DFT results

Li2GeS3 (lithium metathiogermanate) (Imm2) | hybrid DFT (HSE06) | theoretical smallest valence-to-conduction band gap at the same k-point 2.409 eV | median optical transition energy E_med 7.438 eV
As3Be4Rb (P4/mmm) | DFT (r2SCAN) | cell volume per atom 18.1 A^3/atom
Cl4KLa (P4/mmm) | DFT (r2SCAN) | G_VRH 14.62 GPa | Young's modulus (Voigt–Reuss–Hill average) 37.84 GPa | elastic constant C11 61.87 GPa | elastic constant C12 33.36 GPa | elastic constant C13 14.11 GPa
C2N2Se3 (Pnma) | HSE06+D3(BJ) | theoretical VBM–CBM gap 2.89 eV
Au2CdSiTe4 (I-42m) | HSE12s | theoretical VBM–CBM gap 0.46 eV
BaBe2F8Na2 (R-3m), cell parameters taken from Na2SrBe2F8 | DFT (r2SCAN) (remark: doubtful) | harmonic average of the effective mass of holes over crystal directions 3.458 m₀
FeMnNi2 (Pmm2) | mBEEF (remark: doubtful: it includes the strain energy of another functional's geometry) | formation enthalpy -0.05 eV per atom
GaKPbS4 (I-4) | hybrid DFT (HSE06) | cell volume per atom 30.1 A^3/atom
WS2, sheet, -1% biaxial strain in its plane | DFT (PBEsol) | E_vac − E_VBM 5.70 eV
C10H8I2N2Pt (C2/c), under 2 GPa | r²SCAN+D3(BJ)-ATM | cell volume per atom 11.6 A^3/atom [lab value: C10H8I2N2Pt (C2/c) at ambient pressure: volume 13.24 Å³/atom (295 K, diffraction)]
Pt5TiGe3 (Amm2) | DFT (r2SCAN) | density of electronic states g(E) within roughly 0.2 eV on either side of the Fermi level 0.411 states/eV per atom
Au4Pb (I4/m) | hybrid DFT (HSE06) (remark: doubtful: it relaxed to a cell whose proportions differ from the given one's by over 8%) | cell volume per atom 19.9 A^3/atom
CdHg3S2Te3Zn (Pm), biaxial ε_∥ = -1%, (001) plane | DFT (r2SCAN) | largest S–ligand distance in the first coordination shell 2.698 Å | strain perpendicular to the (001) plane 0.795 %
FePtRh (I4mm) | DFT (PBEsol) (remark: not the ground state) | net spin moment 0.97 μB per atom
CoMn5 (P-62m) | rSCAN | density of electronic states g(E) within roughly 0.2 eV on either side of the Fermi level 1.166 states/eV per atom
Al2Ga3N4P (R3m), [0001] axis strained uniaxially by +2.4% | PET-OMAD-S (machine-learned potential) | cell volume per atom 12.6 A^3/atom
HfGeO4 (hafnium germanate) (Cmmm), biaxial ε_∥ = -2.4%, (100) plane | WC | total energy per atom referenced to zero strain 21.71 meV per atom | avg. in-plane stress (+ = tension) -13.78 GPa
COScY (P6_3mc) | SevenNet-l3i5 (machine-learned potential) | lowest Γ-point phonon frequency excluding acoustic modes (imaginary reported as negative) 70.67 cm-1
Ge2Te5 (C2/m), under +1.8% shear between [100] and [010] | vdW-DF-C09 | total energy per atom referenced to zero strain 0.705 meV per atom | shear stress τ 0.389 GPa
PtSiZn2 (P6_3/mmc) | PET-OMat-S (machine-learned potential) | lowest Γ-point phonon frequency excluding acoustic modes (imaginary reported as negative) 48.16 cm-1
GeSi6Sn (I-4), biaxial ε_∥ = +1.2%, (100) plane | r²SCAN-L | harmonic average of the effective mass of holes over crystal directions 0.187 m₀
Sc6Ru4FeCo (P4/mmm), +2% uniaxial strain along [100] | hybrid DFT (HSE06) (remark: doubtful) | total energy per atom referenced to zero strain 3.405 meV per atom | longitudinal stress in uniaxial tension (+) or compression (−) 3.455 GPa
Be3CdS4 (P-43m) | PET-OMat-S (machine-learned potential) | K_0 80 GPa
V2CoIrSi2 (P-4m2), +1% uniaxial strain along [110] | hybrid DFT (HSE06) | mean lateral strain ε_lat -0.316 %
BaSe3Si (C2/m) | PET-OMat-S (machine-learned potential) | formation enthalpy -1.12 eV per atom
FePd5Sb (P4/mmm), [110] axis strained uniaxially by -1.5% | DFT (PBEsol) | cell volume per atom 15.9 A^3/atom
CdS3SeZn3 (Amm2) | PET-MAD-S 1.6 (machine-learned potential) | formation enthalpy -0.90 eV per atom
Ge4MnNi3Y2 (P-4m2) | MACE-MPA-0 (machine-learned potential) | formation enthalpy -0.64 eV per atom
dhcp aluminium (P6_3/mmc) | DFT (PBEsol) | cell volume per atom 16.2 A^3/atom [lab value: Al (Fm-3m): volume 16.60 Å³/atom (diffraction)]
Mn5Zn (Cmmm) | DFT (PBEsol) | K_0 214 GPa
AlAs2Ga2P (P3m1) | GAM | effective mass of electrons 0.10 m₀
Ti2NiCd5 (I4/mmm) | MACE-MPA-0 (machine-learned potential) | cell volume per atom 18.5 A^3/atom